Compound; Space group; System; Theory; Remark; Result; lab value
rhombohedral zirconium ditelluride; R-3m, #166; at 4.5 GPa; rVV10; -; lowest optical phonon frequency at Γ (imaginary shown as negative) 99.35 cm^-1; -
chalcopyrite cadmium germanium arsenide; -; +1.2% shear strain between [001] and [110]; HSE06; -; calculated electronic band gap 0.47 eV; unstrained CdGeAs2 (I-42d): band gap 0.57 eV
trigonal NiCu2; P-3m1, #164; -; HISS; -; near-Fermi-level density of states (DOS, window half-width ≈ 0.4 eV) 0.351 states/eV per atom; -
AgY2Sc; P4/mmm; -; GGA-PBEsol; without LO-TO splitting; highest Γ-point phonon frequency 178 cm^-1; -
tetragonal B3P2Sb; P-4m2, #115; -; HSE06; -; formation energy from the elements -0.10 eV/atom; -
orthorhombic GeHfO4; Cmmm, #65; -; GGA-PBEsol; -; static εr 21.5; -
Zn2Mg2SeTe3; R3m; +1% uniaxial strain along [11-20]; HSE06; -; mean ε_trans -0.299 %; -
tetragonal HfTiCu; I4mm, #107; -; r²SCAN; -; formation energy from the elements -0.12 eV/atom; -
orthorhombic Fe5Ir; Cmmm, #65; -; GGA-PBEsol; -; volume 11.8 Å³/atom; -
cubic SrHg3F8; Pm-3m, #221; -; r²SCAN; doubtful; orientationally averaged effective hole mass (harmonic average) 4.910 m0; -
orthorhombic TaVPt6; Cmmm, #65; +1.6% biaxial strain in the (001) plane; PBEsol+DMFT; -; calculated electronic band gap 0.00 eV; -
orthorhombic InSnF5; Immm, #71; +1.5% biaxial strain in the (001) plane, other dimensions held; SevenNet-0 (machine-learned potential); -; "E_strain 3.280 meV atom⁻¹; mean in-plane stress (negative in compression) 1.595 GPa"; -